Calculated properties

NaGaGeS4 (I-4), Si substituting for Ge, 1 in 4 by hybrid DFT (HSE06) → unit-cell edge length a 6.191 Å, lattice parameter c 8.920 Å, average nearest-neighbor distance at the 4-coordinate dopant site 2.133 Å, change in cell volume per atom -0.753 %
Sc2NbZn (P4/mmm), (110) surface, 8.7 Å film by DFT (PBEsol) → density of states within about 0.2 eV of the Fermi energy 1.141 states/eV per atom
Y2Ni3B6 (Cmmm), (010) surface, 12.9 Å film by DFT (r2SCAN) → density of states within about 0.2 eV of the Fermi energy 0.470 states/eV per atom
SnSi (P21) by hybrid DFT (HSE06) → median optical transition energy E_med 2.765 eV, alloy formation energy referenced to the P43212 phases of silicon and tin 124.5 meV/atom
Pd4Ag5 (I4/mmm), Cd substituting for Ag (next to 6 Ag and 6 Pd), 1 in 15 by AM05 (remark: doubtful: it includes the strain energy of another functional's geometry) → substitutional energy -0.79 eV
CsAgRuBrCl5 (P1, No. 1) by DFT (PBEsol) → E_form -0.86 eV atom⁻¹
MnCoPt6 (P4/mmm, No. 123), Cu incorporated on the Co sublattice (Cu(Co)), 1/4 substitution by DFT (r2SCAN) (remark: not the ground state) → unit-cell edge length a 3.884 Å, lattice parameter c 7.809 Å, average nearest-neighbor distance at the 12-coordinate dopant site 2.746 Å, change in cell volume per atom -0.015 %
Sc2BiTe (R-3m), neutral Te vacancy, 28-atom cell by DFT (PBEsol) → density of states within about 0.4 eV of the Fermi energy 0.572 states/eV per atom
ScSb5Se3Te6 (Cm, No. 8), free-standing 2D crystal, 2-layer slab by DFT (r2SCAN) (remark: doubtful) → E_vac − E_CBM 4.52 eV
SrAgIn2Sn (I4mm, No. 107), (100) surface, 9.2 Å thick by hybrid DFT (HSE06) → work function φ 3.76 eV
ordered In0.6Ga0.4Te (I4/mmm, No. 139), (110) surface, 12.1 Å thick by DFT (r2SCAN) → E_surf 0.19 J m-2
YAuO (P4/nmm, No. 129), La incorporated on the Y sublattice (La(Y)), 1/8 substitution by PET-MAD-S 1.6 (machine-learned potential) → substitutional energy 0.22 eV
Ta4CuTe4Se4 (F-43m), neutral Se vacancy, 52-atom cell by hybrid DFT (HSE06) → density of states within about 0.4 eV of the Fermi energy 0.508 states/eV per atom
Y3Ge2Si2 (C2/m, No. 12), (001) surface, 6.7 Å thick by hybrid DFT (HSE06) → work function φ 2.71 eV
RhIn2 (Fm-3m, No. 225), (111) surface, 10.9 Å thick by LDA+SOC → work function φ 4.37 eV
TiMoN (P4/nmm), (100) surface, 7.6 Å film by DFT (r2SCAN) → work function φ 3.48 eV
Co3NiCu3 (I4mm, No. 107), (100) surface, 6.2 Å thick by DFT (r2SCAN) → magnetic moment per atom 0.93 μB/atom
ordered W0.5Mo0.5Ge0.5Si1.5 (P4/mmm, No. 123), Ta incorporated on the W sublattice (Ta(W)) (next to 2 Ge and 8 Si), 1/8 substitution by DFT (r2SCAN) → density of states within about 0.4 eV of the Fermi energy 0.162 states/eV per atom
Mn (P63/mmc, No. 194) by DFT (LDA) → atomic volume 10.1 Å³/atom [measured: Mn (I-43m): volume 12.20 Å³/atom (diffraction)]
Y2NiZnO6 (R-3, No. 148), (11-20) surface, 8.1 Å thick by vdW-DF2 → ionization potential 6.63 eV
ilmenite CdSnO3 (R-3), neutral Cd vacancy, 40-atom cell by hybrid DFT (HSE06) → calculated largest Eg near the Fermi energy 2.279 eV, calculated energy gap between occupied and unoccupied states 0.000 eV, total spin moment per cell 2 μB, largest local magnetic moment (spin contribution) 0.269 μB [measured: undoped CdSnO3 (ilmenite, R-3): band gap 3.07 eV]
Sr2Zn3Ga5 (P-4m2, No. 115), neutral Sr vacancy (V(Sr)), 30 atoms per supercell by DFT (r2SCAN) → avg. 1NN radial relaxation around the defect (+ outward, − inward) -0.025 Å, max. displacement of host atoms 0.075 Å
ScBr2I (C2/m, No. 12) by optPBE-vdW (remark: doubtful: it includes the strain energy of another functional's geometry) → E_form -1.92 eV atom⁻¹
CaHfV2O8 (I-4m2, No. 119), (100) surface, 7.0 Å thick by DFT (r2SCAN) → E_vac − E_CBM 4.61 eV